{"compound": "CuSiSbS", "space_group": "R3m", "system": "on the lattice of CuSiAsS", "method": "TASK", "calculated bandgap energy [eV]": 0.79}
{"compound": "InBN2", "space_group": "#122", "method": "DFT-HSE06", "calculated bandgap energy [eV]": 3.05}
{"compound": "MgCu4Zn2Ga", "space_group": "#123", "method": "DFT-r2SCAN", "calculated bandgap energy [eV]": 0.00}
{"compound": "ordered Al0.5In0.25Ga0.25Te0.5Se0.25S0.25", "space_group": "#8", "method": "rVV10", "calculated bandgap energy [eV]": 0.69}
{"compound": "SrSn3S4", "space_group": "#166", "method": "LAK", "calculated bandgap energy [eV]": 0.88}
{"compound": "ordered ZrS0.25Te1.75", "space_group": "#156", "method": "DFT-HSE06", "calculated bandgap energy [eV]": 0.00}
{"compound": "NaTlS3", "space_group": "#8", "method": "DFT-PBEsol", "calculated bandgap energy [eV]": 1.01}
{"compound": "GeClBr", "space_group": "#12", "system": "at p = 4 GPa", "method": "DFT-HSE06", "calculated bandgap energy [eV]": 2.92}
{"compound": "Mg2Cd5Te7", "space_group": "#160", "method": "vdW-DF-cx", "calculated bandgap energy [eV]": 1.02}
{"compound": "IrBiTe", "space_group": "#29", "method": "DFT-HSE06", "calculated bandgap energy [eV]": 0.84}
{"compound": "PbSn2Te2Se", "space_group": "#5", "method": "r2SCAN+rVV10", "remark": "doubtful: the cells may differ in a second way, such as a distortion that only some of them made, so their differences needn't come from the stated change", "calculated bandgap energy [eV]": 0.27}
{"compound": "antiperovskite Sc3AlC", "space_group": "Pm-3m", "method": "HISS", "calculated bandgap energy [eV]": 0.00}
{"compound": "GaAlBP3", "space_group": "#156", "system": "at p = 16 GPa", "method": "DFT-HSE06", "calculated bandgap energy [eV]": 1.15}
{"compound": "SiCl2", "space_group": "#62", "method": "GW (G0W0 from HSE06)", "calculated bandgap energy [eV]": 4.24}
{"compound": "MoZn3", "space_group": "#25", "method": "DFT-PBEsol", "calculated bandgap energy [eV]": 0.00}
{"compound": "LaYO3", "space_group": "#11", "method": "evGW0@r2SCAN", "calculated bandgap energy [eV]": 4.08}
{"compound": "Al4SiGe3P4", "space_group": "Cm", "system": "+2% biaxial strain in the (001) plane, other dimensions held", "method": "DFT-HSE06", "calculated bandgap energy [eV]": 1.14}
{"compound": "Sr4Ti3O10", "space_group": "I4/mmm", "system": "+1% biaxial strain in the (001) plane, other dimensions held", "method": "AM05", "calculated bandgap energy [eV]": 1.77, "experimental value": "Sr4Ti3O10 (I4/mmm): band gap = 3.39 eV (film, 49.3 nm, in the basal plane, ellipsometry and reflectivity)"}
{"compound": "3C-AlN", "method": "DFT-HSE06", "calculated bandgap energy [eV]": 4.55, "experimental value": "band gap = 5.34 eV (zincblende)"}
{"compound": "SrCl2", "space_group": "#62", "method": "WC", "calculated bandgap energy [eV]": 5.34, "experimental value": "SrCl2 (Fm-3m): band gap = 7.5 eV"}
{"compound": "GaAlS2Se", "space_group": "#8", "system": "uniaxial [010] strain of +1.2%", "method": "DD-PBE0", "calculated bandgap energy [eV]": 3.08}
{"compound": "Rb2K3AuO2Te", "space_group": "Pmm2", "system": "on the lattice of Rb2K3AgO2Te", "method": "DFT-HSE06", "calculated bandgap energy [eV]": 2.43}
{"compound": "VFe4Pd", "space_group": "#216", "method": "DFT-r2SCAN", "remark": "doubtful", "calculated bandgap energy [eV]": 0.00}
{"compound": "Mg6SeTe5", "space_group": "#146", "system": "+2% equibiaxial strain in (10-10)", "method": "DFT-HSE06", "calculated bandgap energy [eV]": 2.92}